[r²SCAN] CaSiO3 [Pm-3m, cubic], at the lattice parameters of PbSiO3: calculated E_g (direct) = 4.073 eV
[PBE0] wurtzite CuCl: calculated E_g (direct) = 2.446 eV; vs measured: CuCl (F-43m): band gap = 3.31 eV
[GW (G₀W₀@PBEsol)] tetragonal BaTiO3 [P4mm]: calculated E_g (direct) = 3.953 eV; vs measured: smallest direct gap = 3.05 eV (tetragonal, single crystal, 298 K, from k^2 extrapolation, optical absorption edge)
[optB86b-vdW] scandium aluminum nitride Sc6AlN7 [R-3m, rhombohedral] (remark: doubtful: the gap is so narrow that the bands may be crossed or inverted): calculated E_g (direct) = 1.119 eV
[r2SCAN0] cubic Mg2Sn, pressurized to 2 GPa: calculated E_g (direct) = 3.277 eV; vs measured: Mg2Sn (Fm-3m) at ambient pressure: smallest direct gap = 1.2 eV
[PBE] ordered In0.5Ga0.5N [Cm, monoclinic]: calculated E_g (direct) = 0.346 eV; vs measured: In0.5Ga0.5N (alloy, wurtzite, P63mc): band gap = 1.75 eV (film, 295 K, optical absorption)
[r2SCAN0] lanthanum lead zirconium oxide La2PbZrO6 [R-3, rhombohedral]: calculated E_g (direct) = 4.621 eV
[HSE06@PBE] SnO2 [P6422]: calculated E_g (direct) = 3.756 eV; vs measured: SnO2 (P42/mnm): band gap = 3.6 eV (300 K, optical)
[r²SCAN] WMoS2Te2 [Cm, monoclinic], +1.5% biaxial strain in (100), no Poisson relaxation: calculated E_g (direct) = 1.135 eV
[PBEsol+D3] Si2N2O [Cmc21], at 4 GPa: calculated E_g (direct) = 5.261 eV
[PBE0@PBE] Al3As2Sb [P3m1, trigonal], -0.75% uniaxial strain parallel to [1-100]: calculated E_g (direct) = 1.686 eV
[HSE06@PBE] PbB2GeO6 [R-3, rhombohedral]: calculated E_g (direct) = 5.647 eV
[GFN1-xTB (tight binding)] ordered MoSe0.75S1.25 [Cm, monoclinic], -2.4% (100) biaxial strain (remark: doubtful: it relaxed to a cell whose proportions differ from the given one's by over 8%): calculated E_g (direct) = 1.375 eV
[PBE+D3] potassium phosphide K3P [P63/mmc, hexagonal], at the lattice parameters of K3As (remark: doubtful: the gap is so narrow that the bands may be crossed or inverted): calculated E_g (direct) = 0.163 eV
[PBE0] copper indium gallium oxide Cu2InGaO4 [P-3m1, trigonal]: calculated E_g (direct) = 3.825 eV
[GW (G₀W₀@PBE)] AlB2N2As [Cm]: calculated E_g (direct) = 2.369 eV
[HSE03] indium gallium aluminum nitride InGa2Al3N6 [P3m1, trigonal]: calculated E_g (direct) = 2.192 eV
[HSE06] Bi2Sb2S3Te3 [R3m], +3% biaxial strain in the (001) plane (remark: doubtful: the step to a band edge, which was taken from another method's bands, may not hold here): calculated E_g (direct) = 0.416 eV
[PBE] Cu2InAlO4 [P-3m1], +2.4% uniaxial strain along [1-100]: calculated E_g (direct) = 1.196 eV
[vdW-DF-C09] ordered Hf0.5Zr0.5S2 [P-4m2, tetragonal]: calculated E_g (direct) = 0.754 eV
[PBEsol] MgZnO2 [Cm]: calculated E_g (direct) = 1.793 eV; vs measured: MgZnO2 (alloy, P63mc): band gap = 4.5 eV (film)
[HSE06@PBE] magnesium zinc oxide Mg2ZnO3 [P-6m2, hexagonal], -0.5% (0001) biaxial strain: calculated E_g (direct) = 4.272 eV
[PBEsol] hafnium tin oxide Hf2SnO6 [P-3m1, trigonal], at the lattice parameters of Hf2TiO6: calculated E_g (direct) = 3.218 eV
[LDA] ordered Sn0.5Ge0.5O [Pmn21, orthorhombic]: calculated E_g (direct) = 2.167 eV
[r²SCAN] Cd3In2SiO8 [Cm, monoclinic], +2% (100) biaxial strain: calculated E_g (direct) = 1.098 eV
[r²SCAN] Ba3ZrTi2O9 [Pmm2]: calculated E_g (direct) = 2.949 eV
[LDA (VWN)] cadmium chloride CdCl2 [P42/mnm, tetragonal]: calculated E_g (direct) = 2.106 eV; vs measured: CdCl2 (R-3m): band gap = 6.4 eV (single crystal, near-normal-incidence reflectance)
[HSEsol] SrSeO3 [P21/m, monoclinic]: calculated E_g (direct) = 4.989 eV
[PBE0@PBE] Cs2Zn2Cl3Br3 [P-6m2, hexagonal], +2.4% (10-10) biaxial strain: calculated E_g (direct) = 5.362 eV
[HSE06@PBE] rubidium lanthanum sulfide RbLaS2 [R-3m, rhombohedral], -1.6% uniaxial strain parallel to [0001]: calculated E_g (direct) = 3.837 eV
[PBE+SOC] MoSSe [P-6m2, hexagonal], +1.6% biaxial strain in (0001), no Poisson relaxation: calculated E_g (direct) = 0.568 eV
[HSE06@PBE] Pb3HfZr2O9 [P3m1], +1.5% biaxial strain in the (0001) plane: calculated E_g (direct) = 4.077 eV